crystal & space group & system & method & remark & result & measured \\
\hline
LaMnSi & P4/nmm & - & DFT-LDA & - & density of states N(E) averaged over approximately E$_{F}$ ± 0.4 eV 0.956 states/eV per atom; spin polarisation near the Fermi level -40.03 %; maximum spin magnetic moment on a single atom 1.773 μB & ordered moment = 3.27 μB (powder, for Mn, 1.4 K, neutron diffraction) \\
MgAl2O4 spinel & Fd-3m & - & DFT (PBEsol) & - & mean atomic volume 10 Å^3/atom & volume = 9.45 Å³/atom (diffraction) \\
GeSi$_{3}$ & R3m & point defect $\mathrm{B_{Si}}$ (next to 3 Ge and 1 Si), under +4.5% of biaxial strain in the (0001) plane ({111} on the underlying cubic axes), 1 in 21 & DFT (PBE) & - & lattice parameter a 4.096 Å; c 18.58 Å; mean dopant–neighbour distance over the 4 closest atoms 2.183 Å; ΔV$_{atom}$/V$_{atom}$ -1.625 % & - \\
CsMn2P2 & I4/mmm & neutral Mn vacancy, 25-atom cell, from the pure elements & DFT (r2SCAN) & doubtful: it includes the strain energy of another functional's geometry & E$_{f}$ 1.4 eV & - \\